Within DFT-PBEsol, MnNiSn in Cmcm, #63 is found to have an atomic volume of 14.4 A^3/atom.

Mn2B in I4/mcm (+1.5% uniaxial strain along [100]) was studied in SCAN, where its near-Fermi-level density of states (DOS, window half-width ≈ 0.2 eV) equals 0.771 states/eV per atom.

TiNi2Zn in P4/mmm was studied in DFT-HSE06, where its wavenumber of the lowest-lying optical phonon at the Brillouin zone centre (negative if imaginary) equals 153.7 cm^-1.

Within DFT-PBEsol, MgYNi4 in F-43m, #216 is found to have an atomic volume of 13.7 A^3/atom.

Within DFT-HSE06, K3Rb3H4F2 in C2, #5 is found to have a computed band gap of 4.58 eV.

Cr8Pt in I4/mmm, #139 was studied in r²SCAN+rVV10 (remark: doubtful: the reference from which the result counts may be unsound), where its heat of formation equals 0.27 eV/atom.

Within DFT-PBEsol, GaAlN2 in Cm, #8 (-1.6% biaxial strain in the (001) plane) is found to have an atomic volume of 10.7 A^3/atom.

Mg2HfZrRh2Ga2 in Fmm2 was studied in PET-MAD-S 1.6 (machine-learned potential), where its compression modulus equals 94 GPa.

Within r²SCAN+D3(BJ), C18H16S2 in P21/c (at 1.5 GPa) is found to have a lattice parameter along the a axis of 11.93 Å, a b-axis length of 7.548 Å, a c-axis lattice parameter of 7.548 Å, a mass density of 1.537 g/cm^3, a mean nearest-neighbour (NN) spacing of 1.189 Å and a shortest H–X distance (X in the first shell) of 1.080 Å.

Within DFT-r2SCAN, Ga2SiSe in I-42d, #122 is found to have an atomic volume of 23.1 A^3/atom.

Sr3Zn4Si2 in C2/m, #12 was studied in DFT (LDA), where its atomic volume equals 22.5 A^3/atom.

NaAlSSe in R3m, #160 was studied in DFT-PBEsol, where its atomic volume equals 19.3 A^3/atom.

Within r²SCAN+D3(BJ), NbSiSe in P4/nmm, #129 (-0.8% biaxial strain in the (001) plane) is found to have a near-Fermi-level density of states (DOS, window half-width ≈ 0.2 eV) of 0.392 states/eV per atom, an E_strain of 2.090 meV atom⁻¹ and a mean in-plane stress (negative in compression) of -2.236 GPa.

As measured, CH4N2O (P-421m) at ambient pressure has a volume of 9.11 Å³/atom (293 K, diffraction). urea (CH4N2O) (at 4 GPa) was studied in r²SCAN+rVV10, where its atomic volume equals 7.5 A^3/atom.

Within rVV10, Xe in Im-3m, #229 (+3.6% shear strain between [001] and [110]) is found to have a conduction-band effective mass of 0.36 mₑ.

SnPt3S4Se4 in P3m1 (at 0.5 GPa) was studied in DFT-PBEsol, where its near-Fermi-level density of states (DOS, window half-width ≈ 0.4 eV) equals 0.147 states/eV per atom.